Compound, Symmetry, System, experimental value, Theory, Remark, Result
Sc2TiSe4, Cmmm, -, -, HSE06, -, net magnetization 0.2 μB per atom
cubic boron nitride, -, +1.2% uniaxial strain along [111], unstrained BN (F-43m): volume = 5.91 Å³/atom (diffraction), CHGNet 0.3.0 (machine-learned potential), -, average volume per atom 6 A^3/atom
yttrium oxide (Y2O), P63mc, -, -, WC, doubtful: it includes the strain energy of another functional's geometry, formation energy from the elements -2.0 eV atom⁻¹
GaAlB2P4, Pm, "-2.4% biaxial strain in the (100) plane, other dimensions held", -, LDA, -, strain energy 17.83 meV/atom; average in-plane stress (tensile positive) -8.118 GPa